Compound & Symmetry & System & experimental value & Functional & Remark & Result \\
\hline
wurtzite AlSb & #186 & - & AlSb (F-43m): volume 28.86 Å³/atom (diffraction) & DFT-r2SCAN & - & volume 29.6 Å³ per atom \\
cubic O3SnSr & #221 & - & O3SnSr (Pnma): volume 13.13 Å³/atom (diffraction) & PET-MAD-S 1.6 (machine-learned potential) & - & volume 13.4 Å³ per atom \\
hcp Ag & P63/mmc & - & Ag (Fm-3m): longitudinal speed of sound 3650 m/s (298 K), transverse speed of sound 1660 m/s, or 1.66 km/s; Ag (phase not stated): Debye temperature 225 K (low temperature limit) & DFT-PBE & - & longitudinal speed of sound in a polycrystal 3.576 km/s; transverse speed of sound in a polycrystal 1.666 km/s; elastic Debye temperature 213.7 K \\
AuAg2CuIn12 & Pmm2 & - & - & DFT-r2SCAN & - & longest distance from In to its first shell of neighbours 3.344 Å \\
O5Ta2 & #59 & - & O5Ta2 (orthorhombic): density 8.27 g/cm³ & DFT-PBE & - & lattice constant a 3.871 Å; lattice constant b 13.13 Å; lattice constant c 3.897 Å; density 7.412 g/cm³; mean distance to the nearest neighbour 1.931 Å; shortest distance from O to its first shell of neighbours 1.898 Å \\
CdSiSb2 & P3m1 & - & - & DFT (LDA) & without LO-TO splitting & highest zone-center phonon 342 cm⁻¹ \\
Hf2Ta5N7 & C2/m & - & - & DFT-r2SCAN & - & formation energy -1.25 eV per atom \\
C2NbTa & #164 & - & - & MACE-MPA-0 (machine-learned potential) & - & shear modulus (Hill average) 196.0 GPa; Young's modulus (Hill average) 497.2 GPa; highest zone-centre vibration of the computed cell 676.7 cm⁻¹; energy relative to the P3m1 order 0.484 meV/atom; Poisson's ratio (Hill average) 0.268; longitudinal speed of sound in a polycrystal 7.521 km/s \\
CN3Ti4 & #166 & -0.75% biaxial strain in the (0001) plane & - & GFN1-xTB (tight binding) & - & volume 9.3 Å³ per atom \\
Sc2Ti2O7 & C2/m & - & - & rigid-ion Morse (force field) & - & volume 13.2 Å³ per atom \\
Mo3N7W4 & #156 & - & - & DFT-r2SCAN & - & density 13.02 g/cm³; mean distance to the nearest neighbour 2.172 Å; lattice constant a 2.863 Å; lattice constant c 20.14 Å \\
NbRu2Ti & Fm-3m & - & - & DFT (LDA) & - & volume 14.6 Å³ per atom \\
Ga2H2Pb & #164 & - & - & optB88-vdW & doubtful: it includes the strain energy of another functional's geometry & formation energy 0.20 eV per atom \\
PtSe2 & - & free-standing 2D crystal, on the lattice of PtS2 & - & DFT-PBE & - & mean distance to the nearest neighbour 2.498 Å; height between the outermost atoms 2.823 Å; mean distance from the Se site to its 3 nearest neighbours 2.498 Å \\
PbSnP2 & R3m & +4.5% biaxial strain in the (0001) plane & - & PBE+D3(BJ) & - & strain normal to the (0001) plane -2.365 % \\
CoMn2O8Sb2 & #14 & - & - & DFT-r2SCAN & - & largest spin moment on one atom 4.480 μB \\
AlGaIn2O6 & #8 & +1% biaxial strain in the (100) plane & - & DFT-PBE & doubtful & hole mass (harmonic mean over directions) 4.767 m_e \\
S5TaV & #65 & - & - & DFT-r2SCAN & - & density 2.944 g/cm³; mean distance to the nearest neighbour 2.248 Å; lattice constant a 9.004 Å; lattice constant b 11.06 Å; lattice constant c 8.886 Å; mean distance from the S site to its 2 nearest neighbours 2.285 Å \\
CGa2S & #160 & - & - & rev-vdW-DF2 & - & electron effective mass 0.32 electron masses \\
InN3Sc2 & #164 & - & - & PET-OMat-S (machine-learned potential) & - & bulk modulus 180 GPa \\
C3Si2Sn & #156 & - & - & r²SCAN+rVV10 & - & lattice constant a 2.879 Å; lattice constant c 10.52 Å; density 4.636 g/cm³; mean distance to the nearest neighbour 1.873 Å \\
Co3NiSi8 & #12 & +1% uniaxial strain along [010], other dimensions held & - & DFT-r2SCAN & - & mean distance to the nearest neighbour 2.298 Å; shortest distance from Co to its first shell of neighbours 2.289 Å; longest distance from Co to its first shell of neighbours 2.318 Å \\
CaO6PbZr2 & #123 & - & - & DFT-r2SCAN & - & electron effective mass 0.70 electron masses \\
Bi2O8WZr & #5 & +2.4% biaxial strain in the (010) plane & - & DFT-PBEsol & - & lattice constant a 7.275 Å; lattice constant b 10.98 Å; lattice constant c 5.247 Å; density 8.359 g/cm³; mean distance to the nearest neighbour 2.017 Å; shortest distance from Zr to its first shell of neighbours 2.018 Å \\
half-Heusler FeNbSb & - & +2.25% shear strain between [001] and [110] & - & DFT-r2SCAN & - & lowest optical phonon at the zone centre (negative if imaginary) 207.5 cm⁻¹ \\
CuN2RbSc & #115 & +5.4% shear strain between [100] and [001] & - & PW91 & - & magnetic moment 0.00 μB per atom \\
Ba3O9Ti2Zr & #164 & - & - & rigid-ion Morse (force field) & - & bulk modulus 166 GPa \\
CuGeP2 & #122 & - & - & DFT-PBE & - & theoretical band gap 0.00 eV \\
MgO2Zn & #8 & -1% uniaxial strain along [100] & - & PET-OMat-S (machine-learned potential) & - & energy relative to the unstrained cell 0.455 meV/atom; uniaxial stress, positive in tension -1.173 GPa \\
hexagonal BN & - & -1.6% uniaxial strain along [1-100] & - & DFT-r2SCAN & - & electron effective mass 0.54 electron masses \\
AgLiO & #123 & - & - & DFT-PBEsol & - & volume 11.9 Å³ per atom \\
Be2ClGaN2 & #187 & on the lattice of Be2LuN2Cl & - & HSE06@PBE & - & theoretical band gap 1.95 eV \\